Relaxed structures from a DFT study of interstitial Cl in La2O3 (P-3m1)

They can include metastable forms and reference structures, such as a clean host or a free molecule. Learned potentials proposed many of the starting structures, and made any amorphous part.

A periodic cell (ClLa24O36, charge +1, net moment 2 μB), relaxed in DD-RSH-CAM with forces of up to 0.12 eV/Å left:
61
Lattice="7.8705 0 -6.1266 -3.9353 6.8161 -6.1266 3.9353 6.8161 6.1266" pbc="T T T"
O 6.017 5.623 -8.202
O 3.997 9.134 -8.247
O 1.975 5.671 -8.12
La 3.988 4.557 -7.577
La 5.951 7.935 -7.601
La 2.062 7.965 -7.599
O 5.948 3.317 -6.131
O 2.009 3.386 -6.089
Cl -3.797 6.829 -6.112
O -0.04 6.836 -6.107
O 4.014 6.843 -6.141
O 6.109 10.062 -6.144
La 4.057 2.328 -4.59
La 2.049 5.663 -4.619
La 5.959 5.765 -4.611
La -0.015 9.024 -4.64
La 3.941 9.108 -4.612
La 7.891 9.137 -4.641
La 7.926 2.391 -4.483
La -1.798 5.614 -4.45
La 5.932 12.419 -4.395
O 4.019 4.59 -3.975
O 7.9 4.609 -3.951
O 2.006 7.934 -4.019
O 5.905 7.998 -3.967
O 5.998 1.105 -3.883
O 0.126 4.509 -3.916
O -1.962 7.925 -3.894
O 3.936 11.372 -3.919
O 7.949 11.407 -3.86
O 9.939 5.705 -2.34
O 0.105 2.249 -2.207
O 4.075 2.337 -2.17
O 2.046 5.679 -2.167
O 5.948 5.747 -2.199
O 0.057 9.01 -2.237
O 3.894 9.13 -2.177
O 7.867 9.13 -2.202
O 1.935 12.503 -2.188
La 9.849 8.106 -1.655
La 2.154 1.199 -1.617
La 5.869 8.047 -1.566
La 0.014 11.202 -1.592
La 0.124 4.487 -1.48
La 4.034 4.596 -1.522
La 7.854 4.571 -1.513
La 1.996 7.929 -1.545
La 3.87 11.382 -1.46
O 9.258 6.14 -0.443
O 1.976 3.392 -0.011
O 5.997 3.49 -0.028
O 0.091 6.836 0.03
O 3.953 6.812 0.029
O 1.967 10.3 -0.028
O 7.401 7.082 0.153
La 2 5.747 1.428
La 4.055 9.068 1.5
La 5.856 5.65 1.57
O 3.908 4.474 2.136
O 2.021 8.018 2.104
O 6.012 7.974 2.181

A periodic cell (ClLa24O36, charge +1), relaxed in DD-RSH-CAM:
61
Lattice="7.8705 0 -6.1266 -3.9353 6.8161 -6.1266 3.9353 6.8161 6.1266" pbc="T T T"
O 4.031 9.093 -8.29
O 6.003 5.599 -8.244
O 1.969 5.658 -8.185
La 3.975 4.545 -7.601
La 5.946 7.871 -7.641
La 2.077 7.959 -7.613
O 4.008 6.818 -6.164
O 2.134 10.243 -6.165
O 2.063 3.412 -6.076
O 5.953 3.354 -6.103
O 0.004 6.816 -6.113
O 6.011 10.238 -6.142
La -0.007 8.969 -4.652
La 7.878 9.149 -4.67
La 4.086 2.365 -4.563
La 2.073 5.662 -4.589
La 5.995 5.764 -4.601
La 3.924 9.117 -4.608
La 7.931 2.376 -4.518
La -1.806 5.566 -4.487
La 5.883 12.422 -4.421
O 7.93 4.587 -3.956
O 2.016 7.924 -3.971
O 5.911 8.015 -3.982
O 5.997 1.104 -3.894
O 0.142 4.511 -3.921
O 4.052 4.625 -3.915
O -1.957 7.868 -3.943
O 3.914 11.363 -3.892
O 7.917 11.399 -3.898
O 9.992 5.702 -2.322
O 0.097 2.252 -2.217
O 6.025 5.752 -2.155
O 0.038 8.979 -2.223
O 7.882 9.109 -2.226
O 1.934 12.52 -2.186
O 4.083 2.348 -2.146
O 2.067 5.667 -2.115
O 3.928 9.111 -2.133
La 9.867 8.055 -1.747
La 0.019 11.203 -1.655
La 2.152 1.22 -1.599
La 7.981 4.525 -1.551
La 5.9 8.031 -1.554
La 0.118 4.49 -1.477
La 4.093 4.606 -1.493
La 2.005 7.92 -1.519
La 3.882 11.389 -1.455
O 8.603 6.532 -0.313
O 1.949 3.333 -0.005
O 0.021 6.825 0.002
O 4.03 6.8 0.037
O 1.978 10.31 -0.022
Cl 0.045 13.604 -0.015
O 7.472 7.099 0.322
La 2.035 5.708 1.471
La 4.086 9.072 1.494
La 5.863 5.674 1.577
O 2.018 8.021 2.037
O 3.954 4.424 2.081
O 6.01 8.009 2.214

A periodic cell (ClLa24O36, net moment 1 μB), relaxed in DD-RSH-CAM:
61
Lattice="7.8705 0 -6.1266 -3.9353 6.8161 -6.1266 3.9353 6.8161 6.1266" pbc="T T T"
O 5.65 5.662 -8.51
O 1.947 5.741 -8.357
O 3.834 9.04 -8.373
La 3.833 4.41 -7.801
La 1.777 8.045 -7.76
La 5.891 8.013 -7.822
O 6.797 6.457 -6.318
O 5.733 3.442 -6.11
O 1.933 3.492 -6.059
O 0.038 6.837 -6.145
Cl 3.827 6.802 -6.124
O 1.938 10.134 -6.091
O 5.716 10.075 -6.138
O 7.788 0.018 -6.037
La -2.126 5.655 -4.668
La 7.832 2.276 -4.631
La 3.789 2.358 -4.622
La 7.769 8.937 -4.58
La 0.048 9.105 -4.631
La 5.827 12.563 -4.621
La 1.748 5.641 -4.466
La 3.935 9.218 -4.473
La 5.843 5.536 -4.399
O -1.978 7.984 -4.075
O 7.716 11.247 -4.082
O 5.78 1.207 -4.02
O -0.168 4.528 -3.905
O 7.865 4.522 -3.878
O 2.001 7.952 -3.929
O 3.876 11.446 -3.901
O 3.775 4.59 -3.85
O 5.793 7.86 -3.831
O 3.798 2.332 -2.179
O 7.779 9.001 -2.152
O 0 9.096 -2.196
O 1.796 5.691 -2.124
O 3.979 9.197 -2.105
O 1.918 12.554 -2.081
O -0.065 2.316 -2.012
O 5.842 5.593 -2.008
O 9.81 5.625 -2.021
La 1.881 1.191 -1.465
La -0.211 4.613 -1.478
La 2.02 8.017 -1.513
La 0.005 11.33 -1.477
La 3.921 11.444 -1.453
La 7.825 4.46 -1.437
La 3.761 4.583 -1.433
La 5.834 7.883 -1.444
La 9.777 7.936 -1.414
O 3.936 6.832 0.031
O 1.956 10.251 -0.011
O 2.001 3.464 0.066
O 7.761 6.824 0.069
O 0.791 7.159 0.268
La 5.861 5.752 1.568
La 3.811 9.092 1.607
La 1.981 5.664 1.653
O 3.974 4.547 2.239
O 5.792 7.996 2.225
O 1.989 7.965 2.413
